Within DFT-HSE06, ScPtAu7 (Imm2) is found to have an atomic volume of 17.4 A^3/atom. Within DFT-r2SCAN, beta-Zn2V2O7 (C2/m) (-1.5% biaxial strain in the (001) plane) is found to have an atomic volume of 11.9 A^3/atom. Experimentally, unstrained Zn2V2O7 (C2/m) has a volume of 12.71 Å³/atom (diffraction). Au5Si3 (#123) was studied in MACE-MPA-0 (machine-learned potential), where its atomic volume equals 17.5 A^3/atom. Within DFT-PBEsol, Zr3Ge4 (Cmcm) (+1% biaxial strain in the (100) plane) is found to have an atomic volume of 18.5 A^3/atom.